DFT results

formula & space group & case & theory & result & lab value \\
\hline
skutterudite CeRu4P12 & - & - & LDA & lattice constant a 7.969 Å; density 6.011 g/cm³; mean distance to the nearest neighbour 2.354 Å; shortest distance from Ru to its first shell of neighbours 2.319 Å; longest distance from Ru to its first shell of neighbours 2.319 Å & a = 8.038 Å (X-ray diffraction) \\
ZrTiO4 & I-4m2 & +2.4% uniaxial strain along [110] & PET-OMAD-S (machine-learned potential) & volume 12.8 Å³/atom & - \\